First-principles data

formula, space group, case, method, remark, result, experiment
matlockite-type CaFCl, -, "ε_biax = +3.6% in the (100) plane, all other strains zero", PBE0@PBE, -, theoretical minimum vertical band gap 7.835 eV, -
ordered Li3OCl0.5Br0.5, P4/mmm, (001) in-plane biaxial strain of -1%, LDA, -, frequency of the lowest Γ-point optical mode (negative values denote imaginary frequencies) 120.6 cm^-1, -
Al2MnNi, P4/mmm, -1.5% biaxial strain in the (100) plane, PBE, -, magnetic moment per atom 0.53 μB/atom, "unstrained Ni0.5Mn0.5Al (alloy, Pm-3m): saturation moment per atom = 0.385 μB (4 K, vibrating sample magnetometry)"
In4Se3S, P3m1, -, MACE-MPA-0+D3(BJ) (machine-learned potential), -, formation energy from the elements -0.52 eV/atom, -
ordered Hf0.25Zr0.75O2, Amm2, (001) in-plane biaxial strain of -1%, r²SCAN, -, cell parameter a 3.557 Å; cell parameter along the b axis 7.112 Å; c-axis lattice parameter 10.47 Å; theoretical density 7.272 g/cm3; mean nearest-neighbour distance 2.058 Å; shortest bond length from Zr to its first coordination sphere 2.061 Å, -
BiSbS2, P3m1, -, PBE+D3(BJ), -, theoretical density 6.409 g/cm3; mean nearest-neighbour distance 2.786 Å; cell parameter a 4.037 Å; c-axis lattice parameter 21.75 Å; average distance from the S site to its first coordination shell 2.926 Å, -
Y4Hf3MnO14, R-3m, -, PBE+U, -, max. atomic spin moment m_s 3.150 Bohr magnetons, -
ordered Ga0.5Al0.5As, P3m1, lattice fixed to that of GaAlP2, r²SCAN, -, theoretical electronic band gap 1.41 eV, -
YAlO3, R3m, on the lattice of ScAlO3, TPSS, -, theoretical minimum vertical band gap 3.858 eV, -
Sn2Al, I4/mmm, -, PBE, -, mean atomic volume 24.4 Å³ per atom, -
WCrTe4, P-6m2, (0001) in-plane biaxial strain of -2.4%, rev-vdW-DF2, "doubtful: the cells may be in different spin or electronic states, so their differences needn't come from the stated change", magnetic moment per atom 0.00 μB/atom, -
Cu2NiO3, P42/mmc, +1.2% axial strain in the [110] direction, PBE, -, mean lateral strain ε_lat -0.512 %, -
BiSbTe3, -, free-standing 2D crystal, PBEsol, -, ionization potential 5.14 eV, -
TaVRu2, P4/mmm, (001) in-plane biaxial strain of -1.5%, revTPSS, -, theoretical electronic band gap 0.00 eV, -
BiSb3SeTe5, R3m, -, MACE-MPA-0+D3(BJ) (machine-learned potential), -, mean atomic volume 31.2 Å³ per atom, -
GaAl5P3As3, P3m1, -, rev-vdW-DF2, -, mean atomic volume 22.2 Å³ per atom, -
rhodochrosite (manganese carbonate), R-3c, +3% [0001]/[11-20] shear strain, PBE, not the ground state, max. atomic spin moment m_s 4.217 Bohr magnetons; strain energy 1.057 meV per atom; shear stress 1.069 GPa, "unstrained MnCO3 (calcite, R-3c): ordered moment = 5 μB (for Mn)"
KMgBi, P4/nmm, -, SevenNet-0 (machine-learned potential), -, frequency of the lowest Γ-point optical mode (negative values denote imaginary frequencies) 50.26 cm^-1, -
In3BN4, Pm, -, SevenNet-0 (machine-learned potential), -, frequency of the lowest Γ-point optical mode (negative values denote imaginary frequencies) -441.5 cm^-1, -
NbW3S2Se6, Cm, (001) in-plane biaxial strain of -0.8%, PBE+D3(BJ), -, distance from sulfur to the furthest atom in its first coordination sphere 2.452 Å; relative change in the (001) interplanar spacing 0.299 %, -
Cr3SnO8, C2/m, +1.5% biaxial strain in the (001) plane, LDA, -, mean atomic volume 9.9 Å³ per atom, -
In2AlPAs2, Cm, -, GW (G0W0@PBEsol), -, theoretical minimum vertical band gap 0.989 eV, -
CsCl-type rhodium aluminide, -, -, PBEsol, -, mean atomic volume 13.2 Å³ per atom, -
Sr2CP2Cl2, C2/m, (001) in-plane biaxial strain of -1%, GLLB-SC, -, theoretical minimum vertical band gap 2.688 eV, -
silica, P3121, under an applied pressure of 5 GPa, rigid-ion Morse (force field), -, mean atomic volume 11.5 Å³ per atom, SiO2 (P3221) at ambient pressure: volume = 12.55 Å³/atom (diffraction)
titanium orthosilicate, P63mc, -, MACE-MPA-0 (machine-learned potential), without LO-TO splitting, ω_max(Γ) 1063 cm^-1, -
germanium selenide, -, "free-standing 2D crystal, lattice fixed to that of GeS", PBEsol, -, ionization potential 3.55 eV, -
PbSi5Ge6, P3m1, -, PBE, -, mean atomic volume 23.6 Å³ per atom, -
YTaBr7Cl, P1, (100) in-plane biaxial strain of -1.2%, HSE06, -, theoretical minimum vertical band gap 2.528 eV, -
HfSnSSe3, P3m1, -, LDA, -, hole effective mass m_h* harmonically averaged over directions 0.564 m0, -
Pb3Si5C4Ge4, Pm, -, PBEsol, -, cell parameter a 5.600 Å; cell parameter along the b axis 3.168 Å; c-axis lattice parameter 15.72 Å; theoretical density 6.555 g/cm3; mean nearest-neighbour distance 2.134 Å; conventional unit cell angle β 91.02 °, -
BeHgS2, R3m, -, PBE, -, formation energy from the elements -0.43 eV/atom, -